ZnTe(11$\bar{2}$0) (space group P6$_{4}$22), film thickness 5.0 Å by PBEsol -> computed minimum direct band gap 1.023 eV [observed: bulk ZnTe (F-43m): band gap 2.3 eV (bulk)]
In$_{5}$N$_{2}$P$_{3}$(010) (space group Cm), film thickness 3.9 Å by HISS -> computed minimum direct band gap 2.855 eV
ZrSnS4 (space group C2/m), sheet, 2 layers by rVV10 -> computed minimum direct band gap 1.481 eV
Rb$_{4}$BeP$_{2}$(11$\bar{2}$0) (space group R$\bar{3}$m), film thickness 14.4 Å by sX-LDA -> computed minimum direct band gap 0.514 eV
CsBC2F8 (space group P21/m) by HSE06 -> computed minimum direct band gap 8.360 eV
KHO(010) (space group P2$_{1}$/c), film thickness 7.9 Å by HSEsol -> computed minimum direct band gap 4.311 eV
RbBr$_{2}$Cl(010) (space group Cm), film thickness 10.2 Å by HSE06 -> computed minimum direct band gap 3.138 eV
ordered Mg$_{0.5}$Zn$_{0.5}$Se(100) (space group Pna2$_{1}$), film thickness 10.6 Å by HSE06 -> computed minimum direct band gap 3.184 eV
ZrPt$_{4}$S$_{5}$Se$_{5}$ (space group Cm) by SCAN+rVV10 -> computed minimum direct band gap 0.945 eV
Sr$_{2}$PtH$_{6}$(110) (space group Cmce), film thickness 5.1 Å by HSE06 -> computed minimum direct band gap 3.496 eV
ordered Mg$_{0.5}$Cd$_{0.5}$Se$_{0.75}$Te$_{0.25}$(11$\bar{2}$0) (space group R3m), film thickness 10.8 Å by r²SCAN -> computed minimum direct band gap 1.965 eV
MgSO$_{4}$(110) (space group I4$_{1}$/amd), film thickness 11.6 Å by HSE06 -> computed minimum direct band gap 7.175 eV
ordered InSe$_{0.5}$S$_{0.5}$ (space group P2/m) by HSE06 -> computed minimum direct band gap 1.956 eV, hole effective mass (harmonic mean over directions) 0.322 m₀
Mo4S5Se2Te (space group Pm), sheet, 1 layer by HSE06+D3 -> computed minimum direct band gap 2.151 eV
CdSnSb$_{2}$(110) (space group I$\bar{4}$2d), film thickness 9.2 Å by r²SCAN -> computed minimum direct band gap 0.825 eV
In$_{2}$GaPSb$_{2}$ (space group I$\bar{4}$m2) by HISS -> computed minimum direct band gap 0.608 eV, hole effective mass (harmonic mean over directions) 0.103 m₀
Tl$_{2}$ZnSiTe$_{4}$(100) (space group I$\bar{4}$2m), film thickness 12.5 Å by PBEsol -> computed minimum direct band gap 0.623 eV
BaTiSe$_{3}$(11$\bar{2}$0) (space group P3m1), film thickness 9.0 Å by HSE06 -> computed minimum direct band gap 1.660 eV [observed: bulk BaTiSe3 (P31c): band gap 0.2 eV (lowest absorption edge in polarised infrared transmission)]
cesium hexachlorocerate(IV) (space group P-3m1, No. 164) by N12-SX -> computed minimum direct band gap 3.979 eV
SrIn$_{2}$I$_{4}$ (space group C2/m) by HSE06 -> computed minimum direct band gap 3.238 eV
Li$_{2}$BaAs$_{2}$(100) (space group I4/mmm), film thickness 13.5 Å by PBEsol+D3 -> computed minimum direct band gap 0.413 eV
BaSrCdAs$_{2}$ (space group Cmc2$_{1}$) by LDA -> computed minimum direct band gap 0.396 eV
ScCuSSe(100) (space group C2/m), film thickness 12.4 Å by r2SCAN+D3(BJ) -> computed minimum direct band gap 0.915 eV
Ga$_{3}$N$_{2}$P (space group Cmc2$_{1}$) by PBEsol -> computed minimum direct band gap 1.796 eV
GaSiO$_{3}$(11$\bar{2}$0) (space group P$\bar{3}$1m), film thickness 4.7 Å by r²SCAN (remark: doubtful: the cells may differ in a second way, such as a distortion that only some of them made, so their differences needn't come from the stated change) -> computed minimum direct band gap 3.863 eV
WTiO$_{4}$(100) (space group P2$_{1}$2$_{1}$2), film thickness 9.3 Å by HSEsol -> computed minimum direct band gap 0.980 eV
CsZnInP2 (space group C2/m), (100) surface, 13.3 Å film by r²SCAN -> computed minimum direct band gap 1.028 eV
Cu$_{2}$CdSiS$_{2}$Te$_{2}$(110) (space group Fmm2), film thickness 5.8 Å by HSE06 -> computed minimum direct band gap 2.112 eV
Ca$_{3}$InN$_{3}$(0001) (space group P6$_{3}$/m), film thickness 10.0 Å by HISS+SOC -> computed minimum direct band gap 2.295 eV
LaCoO$_{3}$(100) (space group Pnma), film thickness 5.3 Å by PBEsol (remark: doubtful: the gap is so narrow that the bands may be crossed or inverted) -> computed minimum direct band gap 0.099 eV [observed: bulk LaCoO3 (R-3c): band gap 0.3 eV (at an unstated temperature, by optical conductivity)]
ScGa$_{2}$AlO$_{6}$ (space group C2/c) by HISS -> computed minimum direct band gap 6.183 eV
TeAsI (space group P2$_{1}$/m), 2D sheet, number of layers: 2 by GW (G0W0 from r2SCAN) -> computed minimum direct band gap 1.765 eV